Computed values

Formula, Symmetry, System, Functional, Remark, Result, measured
GaAlO3, -, nanosheet, PBEsol, doubtful, ionisation energy 8.48 eV, -
Sr3In, Fm-3m, -, PET-MAD-S 1.6 (machine-learned potential), -, cell volume per atom 39.4 Å3/atom, -
YAlN2 (11-20), R3m, 6.8 Å thick layer, r2SCAN, doubtful: it includes the strain energy of another functional's geometry, γ_surf 0.91 J/m2, -
argutite (GeO2), -, "(001)-oriented surface, 5.8 Å thick layer", PBE, -, EA 5.62 eV, -
ErPt5, Cmmm, -, r2SCAN, -, calculated E_g 0.00 eV, -
ordered Sc0.6Ga0.4N, C2/m, "neutral vacant N site (site 3 of 3), 30-atom supercell", PBEsol, -, calculated width of the largest electronic gap close to E_F 0.251 eV; calculated energy separation between the highest filled and lowest empty states 0.000 eV, -
ordered AlP0.5Sb0.5 (11-20), R3m, 6.2 Å thick layer, PBEsol, -, γ_surf 0.72 J/m2, -
In2Ga3As5, C2, -, PBE, doubtful: it includes the strain energy of another functional's geometry, formation energy -0.29 eV per atom, -
CsOs2O6, I41/amd, "neutral Cs vacancy, 36-atom cell, from the pure elements", MACE-MPA-0 (machine-learned potential), -, defect formation enthalpy ΔH_f 3.14 eV, -
MnSe (10-10), P63/mmc, 9.8 Å thick layer, PBE, not the ground state, net spin moment 2.07 Bohr magnetons per atom, -
CaPd2P2 (100), I4/mmm, 8.2 Å thick layer, PBEsol, -, mean NN distance 2.424 Å; extent of the slab's atomic coordinates along the surface normal 6.364 Å; minimum interatomic distance 2.160 Å, -
ordered InGa0.5Al0.5O3, P-6m2, "Ge atom occupying an In lattice site, sublattice concentration 1/8", r2SCAN, -, calculated width of the largest electronic gap close to E_F 2.246 eV; calculated energy separation between the highest filled and lowest empty states 0.000 eV, -
Zn2PBr, -, "Se atom occupying a P lattice site in a sheet, doped with 11.1% selenium", PBEsol, doubtful, total magnetic moment per cell 0.500 μB; maximum atom-resolved spin moment 0.097 μB, -
cubic CdS, F-43m, -, LDA, -, cell volume per atom 24.4 Å3/atom, volume = 24.81 Å³/atom (diffraction)
SnSi, F-43m, -, GFN1-xTB (tight binding), -, arithmetic mean of the Voigt and Reuss shear moduli 23.98 GPa; VRH Young's modulus 63.94 GPa; mixing energy relative to Si and Sn in the Fd-3m structure 230.1 meV/atom; Poisson's ratio ν_H in the Hill approximation 0.333; longitudinal sound velocity v_l (polycrystalline) 4.644 km/s; v_t (polycrystal) 2.324 km/s, -
Mg2Sn, P-62m, "neutral vacant Mg site (next to 6 Mg and 6 Sn), Sn-rich case, periodic cell with 36 atoms", r2SCAN, -, defect formation enthalpy ΔH_f 0.28 eV, -
ordered Ba0.5Sr0.5TiO3, R3m, -, PBEsol, -, average high-frequency dielectric constant 6.129; directionally averaged long-wavelength refractive index 2.476; n_e − n_o -0.061, "Ba0.5Sr0.5TiO3 (alloy, Pm-3m): electronic permittivity = 5.43 (298 K, square of refractive index, film deposited at 25% OMR, refractive index squared), refractive index = 1.97 (film, at 800 nm)"
Al2BN3, Amm2, -, rev-vdW-DF2, -, average nearest-neighbor distance around Al (CN = 3) 1.814 Å, -
RbK5F6, C2/m, -, r2SCAN, -, conduction-band effective mass 0.53 m_e, -
SnSSe, Cm, -, HSE06, -, calculated E_g 1.43 eV, "SnSSe (alloy, P-3m1): band gap = 1.59 eV (nanostructure, diffuse reflectance)"
Ga2CO, P3m1, "neutral Li in an interstitial position, 36-atom supercell", PBEsol, -, maximum atomic displacement in the host lattice 1.055 Å, -
CaF2-type NiSi2 (110), -, 3.8 Å thick layer, r2SCAN, -, density of states within about 0.2 eV of the Fermi energy 0.291 states/eV per atom, -
trirutile ZnSb2O6 (001), -, 18.7 Å thick layer, PBE+D3(BJ), -, EA 6.22 eV, -
ordered AlP0.5As0.5 (11-20), R3m, 17.7 Å thick layer, HSE06@PBE, -, calculated E_g 1.66 eV, -